DFT results

Bi2Se2Te (space group Immm), (100) face, thickness t = 10.6 Å | r2SCAN+rVV10 | theoretical bandgap: 0.59 eV [expt.: bulk Bi2Se2Te (alloy, R-3m): band gap = 0.25 eV (ARPES at 10-80 K)]
Rb2NbCl6 (space group Fm-3m), (111) face, thickness t = 11.5 Å | r2SCAN+SOC (remark: doubtful: it includes the strain energy of another functional's geometry) | γ_surf: 0.09 J/m²
nickel monoxide (NiO) (space group R-3m) | SOGGA | largest atomic spin magnetic moment: 1.265 Bohr magnetons [expt.: ordered moment = 2 μB (rhombohedral, for Ni, neutron diffraction)]
TaWCo4 (space group P-3m1), (10-10) face, thickness t = 8.1 Å | EV93 | theoretical bandgap: 0.00 eV